Calculated properties

rev-vdW-DF2 predicts that hafnium disulphide (HfS2) (Pa-3) has a ΔE relative to Fd-3m of 242.5 meV atom⁻¹.

DFT-r2SCAN gives KAgZnO2 (C2/m) (remark: doubtful) a hole effective mass (harmonic mean over directions) of 0.726 m_0.

OFR2 predicts that La4O3 (I4/mmm) has a density of states within about 0.2 eV of the Fermi energy of 0.693 states/eV per atom.

Experiment gives Na2CrO4 (Cmcm) a refractive index of 1.765 (powder, at 589 nm, least principal value, grain immersion in white light). DFT-r2SCAN predicts that Na2CrO4 (R-3) has a minimum optical phonon frequency ω_min at the Γ point (imaginary modes negative) of 49.24 cm^-1, a mean electronic dielectric constant ε∞ of 2.555, a mean long-wavelength refractive index of 1.598 and a Δn (ne − no) of 0.003.

SevenNet-0 (machine-learned potential) gives RbTlSc2Se4 (P-6m2) a formation energy per atom of -1.44 eV atom⁻¹.

PET-MAD-S 1.6+D3(BJ) (machine-learned potential) gives AgInTeS (I2_12_12_1) (-2% uniaxial strain along [100]) an E_strain of 0.550 meV atom⁻¹ and a tension-positive uniaxial stress of -0.303 GPa.

In experiments on Al7As4Sb3 (alloy, F-43m), the band gap is 1.64 eV (film, photocurrent spectrum). LAK gives Al7As4Sb3 (R3) (+2.4% uniaxial strain along [0001], other dimensions held) a computed bandgap energy of 1.81 eV.

DFT-PBEsol predicts that MgTlAlTe4 (I-4) has a mean atomic volume of 33.0 A^3/atom.

PET-MAD-S 1.6 (machine-learned potential) predicts that In2Ga2Al3Sb7 (R3m) has an elastic constant C44 of 22.02 GPa, a Poisson's ratio from the Hill-averaged bulk and shear moduli of 0.277, a theoretical Vickers hardness (Hv, empirical model) of 3.718 GPa, a longitudinal wave velocity of the polycrystalline aggregate of 3.997 km/s, a transverse acoustic velocity vT in polycrystalline form of 2.219 km/s and a θD from the mean sound velocity of 234.5 K.

SevenNet-0 (machine-learned potential) predicts that CrBiO3 (Pm-3m) (remark: not the ground state; without LO-TO splitting) has a highest-frequency Γ mode without LO–TO splitting of 605 cm^-1.

DFT-PBEsol gives InGaP2 (P3m1) a mean atomic volume of 22.7 A^3/atom.

PET-OMat-S (machine-learned potential) predicts that Cu2CdGeS2Te2 (P1) has a mean atomic volume of 24.7 A^3/atom.

DFT-r2SCAN predicts that Ga2Al6N6AsP (Cm) (+1% uniaxial strain along [100]) has a cell length a of 10.80 Å, a unit-cell parameter b of 6.605 Å, a unit cell dimension c of 7.905 Å, a crystallographic density Dx of 3.923 g/cc, a nearest-neighbor distance averaged over all atoms of 1.963 Å and a minimum first-shell distance around P of 2.229 Å.

DFT-r2SCAN gives Co2NiGa3 (P4/mmm) a formation energy per atom of -0.25 eV atom⁻¹.

r2SCAN+rVV10 gives Rh7Ag (Fm-3m) a mean atomic volume of 13.9 A^3/atom.

DFT-PBEsol gives MnPt2Ni3 (Pmmm) (at 12 GPa) a spin polarization P close to the Fermi level of 14.76 % and a maximum atom-resolved spin moment of 2.757 μ_B.